{"formula": "YSbO4", "sg": "P2/c, #13", "xc": "MACE-MPA-0+D3(BJ) (machine-learned potential)", "Hill-averaged shear modulus GH [GPa]": 68.07, "isotropic Young's modulus in the Voigt–Reuss–Hill (VRH) scheme [GPa]": 171.7, "ω_max(Γ) of the simulation cell [cm-1]": 723.0, "isotropic Poisson ratio (VRH)": 0.261, "vL (polycrystal) [km/s]": 5.962, "polycrystalline transverse sound velocity [km/s]": 3.390}
{"formula": "PbLi3", "sg": "Fm-3m, #225", "case": "In substitutional on Pb (In(Pb)), substituted fraction x = 1/8", "xc": "PET-OMAD-S (machine-learned potential)", "energy of substitution [eV]": 0.28}
{"formula": "potassium chloride", "case": "(110)-oriented film, ≈8 Å thick, K → Rb substitution at the outermost K sites", "xc": "PBE+D3(BJ)", "conduction band minimum below the vacuum level [eV]": 0.32}
{"formula": "ScYN2", "sg": "P4/mmm, #123", "case": "(110) slab, 16.6 Å thick layer", "xc": "WC", "remark": "doubtful: it includes the strain energy of another functional's geometry", "E_surf [J/m^2]": 1.15}
{"formula": "CrCl3", "sg": "C2/m", "xc": "vdW-DF", "largest local magnetic moment (spin contribution) [μ_B]": 3.017, "experiment": "CrCl3 (R-3): ordered moment 2.86 μB (single crystal, for Cr, 5.5 K, single-crystal neutron diffraction)"}
{"formula": "Cs2TiCl6", "sg": "Fm-3m", "case": "Br substituting for Cl, 1 in 24", "xc": "PBE0", "calculated largest eigenvalue gap in the neighborhood of the Fermi level [eV]": 4.160, "calculated occupied-unoccupied gap [eV]": 4.160, "experiment": "Cs2TiCl6 (Fm-3m): optical gap 2.54 eV (film, optical absorption onset)"}
{"formula": "VNbTa4C4", "sg": "C2/m, #12", "case": "Zr substitutional on Ta (Zr(Ta)) (site 1 of 2), 25% Zr-doped", "xc": "DFT-r2SCAN", "density of electronic states g(E) within roughly 0.4 eV on either side of the Fermi level [states/eV per atom]": 0.275}
{"formula": "L10 GaMn", "case": "Mo substitutional on Mn (Mo(Mn)), +1.5% equibiaxial strain parallel to (001), Mo doping level 6.25%", "xc": "PW91", "density of electronic states g(E) within roughly 0.4 eV on either side of the Fermi level [states/eV per atom]": 0.548, "spin polarization near the Fermi level [%]": -26.50, "M_tot per cell [μ_B]": 37.59, "largest local magnetic moment (spin contribution) [μ_B]": 2.595}
{"formula": "zirconium carbosulfide MAX phase", "sg": "P63/mmc, #194", "case": "neutral S vacancy defect (v(S)), 32 atoms per supercell, pure elements as reference", "xc": "PET-OMAD-S (machine-learned potential)", "formation energy E_f [eV]": 4.06}
{"formula": "Sn4Ge4Te9S3", "sg": "P1", "xc": "PBE0", "remark": "doubtful: it includes the strain energy of another functional's geometry", "mixing enthalpy with respect to P21/c SnGeS3 and P21/c SnGeTe3 [meV per atom]": 14.41}
{"formula": "CsRbI2", "sg": "P4/mmm", "case": "neutral Cs-on-Rb antisite, 32-atom cell", "xc": "SCAN", "calculated largest eigenvalue gap in the neighborhood of the Fermi level [eV]": 4.228, "calculated occupied-unoccupied gap [eV]": 4.228}
{"formula": "InGaAs2", "sg": "Pmn21", "xc": "DFT-PBEsol", "lattice parameter a [angstrom]": 4.148, "cell length b [angstrom]": 8.339, "c-axis length [angstrom]": 5.865, "crystallographic density Dx [g/cm^3]": 5.474, "mean NN distance [angstrom]": 2.493, "shortest interatomic distance [angstrom]": 2.450}
{"formula": "gallium oxide", "case": "(100)-oriented film, ≈12 Å thick, Ga → Al substitution at the outermost Ga sites", "xc": "DFT-PBEsol", "ionization energy [eV]": 6.78}
{"formula": "niobium diselenide", "sg": "P63/mmc, #194", "xc": "PBE+D3(BJ)", "average volume per atom [Å3/atom]": 21.2, "experiment": "volume 21.44 Å³/atom (diffraction)"}
{"formula": "AlZnMn2", "sg": "P4/mmm, #123", "case": "(110) slab, 3.8 Å thick layer", "xc": "DFT-PBEsol", "mean NN distance [angstrom]": 2.563, "height difference between the highest and lowest nuclei in the film [angstrom]": 2.150, "shortest interatomic distance [angstrom]": 2.558}
{"formula": "ZnK4AsP", "sg": "R3m, #160", "case": "Li substitutional on Zn (Li(Zn)), substituted fraction x = 1/4", "xc": "SevenNet-l3i5 (machine-learned potential)", "energy of substitution [eV]": 0.96}